At the PET-OMAD-S (machine-learned potential) level, AlInN$_{2}$ (No. 123) shows a wavenumber of the lowest-lying optical phonon at the Brillouin zone centre (negative if imaginary) of -104.0 cm^-1.
According to PBEsol, KBaZrNbO$_{6}$ (No. 216) (+1.6% biaxial strain in the (001) plane) has a strain energy per atom of 7.905 meV/atom and an average in-plane stress (tensile positive) of 5.863 GPa.
At the r2SCAN+D3(BJ) level, a sheet of Mg2SnSe6O (remark: doubtful: it includes the strain energy of another functional's geometry) shows a formation energy of -0.5 eV/atom.
At the PBEsol level, NaN3 (C2/m) (at 1.5 GPa) shows a hole effective mass (harmonic mean over directions) of 2.263 mₑ.
Experiment gives CdZn4S5 (alloy, F-43m) a band gap of 3.25 eV (film, 190 nm, optical absorption). At the LDA level, CdZn$_{4}$S$_{5}$ (No. 160) shows a theoretical energy band gap of 1.4 eV.
According to PBEsol, FePtPdNi (No. 47) has a cell parameter a of 3.620 angstrom, a b-axis lattice constant of 3.787 angstrom, a c lattice constant of 3.807 angstrom, a theoretical density of 13.24 g/cm^3 and an average nearest-neighbor distance of 2.619 angstrom.
According to r2SCAN, HfSn$_{3}$Se$_{8}$ (No. 65) (at 1.5 GPa) has a density of states within about 0.4 eV of the Fermi energy of 0.313 states/eV per atom.
At the r2SCAN level, SnSiC$_{2}$ (No. 156) (-1% uniaxial strain along [0001]) shows a m$_{e}$* of 0.40 mₑ.
According to LDA, GeZr2TiO8 (Pmm2) (on the lattice of HfZr2TiO8) has a theoretical energy band gap of 1.6 eV.
According to LDA, In$_{3}$Ga$_{2}$P$_{3}$As$_{2}$ (No. 44) (+1.5% biaxial strain in the (010) plane, other dimensions held) (remark: doubtful: the gap is so narrow that the bands may be inverted) has a m$_{e}$* of 0.03 mₑ.
At the LDA level, SnGeS$_{4}$ (No. 164) shows a m$_{e}$* of 0.38 mₑ.
According to PBEsol, ThGe$_{2}$ (No. 141) (-0.75% biaxial strain in the (001) plane) has a theoretical energy band gap of 0.0 eV.
Experiment gives NaAlSi2O6 (C2/c) a volume of 10.03 Å³/atom (96 K, diffraction). At the r2SCAN level, jadeite (NaAlSi$_{2}$O$_{6}$) shows a volume of 10 A^3/atom.
At the rigid-ion Morse (force field) level, Ba$_{2}$ZrSnO$_{6}$ (No. 123) shows a G$_{Hill}$ of 99.10 GPa, an aggregate Young's modulus Y (VRH) of 248.2 GPa, a C11 of 324.9 GPa, a C12 of 88.79 GPa, a C13 of 90.37 GPa and a C33 of 315.0 GPa.
According to LAK, LiMgPt$_{4}$ (No. 174) (+3.6% biaxial strain in the (0001) plane) has a density of states within about 0.2 eV of the Fermi energy of 0.486 states/eV per atom.
According to r2SCAN, Rb2WI6 (Fm-3m) has a bulk modulus of 13 GPa.
At the SCAN level, a sheet of GeS2 (+1.6% biaxial strain in its plane) shows an ionisation energy of 6.1 eV.
At the PBE level, CdZn2HgSe2Te2 (Cmm2) (+2.25% shear strain between [010] and [100]) (remark: doubtful: the gap is so narrow that the bands may be crossed or inverted) shows a theoretical E$_{g}$ (direct) of 0.075 eV.
At the rev-vdW-DF2 level, ZnCdCuO$_{3}$ (No. 99) shows a volume of 13 A^3/atom.
At the revPBE level, WMoC (No. 156) (remark: doubtful: it includes the strain energy of another functional's geometry) shows a formation energy of -0.1 eV/atom.
At the PBEsol level, Ga2Al5As7 (C2) (+3% biaxial strain in the (100) plane) shows a volume of 24 A^3/atom.
Measurements on LiPt7 (Fm-3m) find a volume of 14.41 Å³/atom (diffraction). According to PBE, LiPt7 (Fm-3m) has a volume of 15 A^3/atom.
According to PET-OMAD-S (machine-learned potential), YCu4Al8 (I4/mmm) (+1.5% uniaxial strain along [110]) has a volume of 15 A^3/atom.
At the PBEsol level, Hf$_{2}$SnGeO$_{8}$ (No. 71) (+2.4% uniaxial strain along [100]) shows a volume of 12 A^3/atom.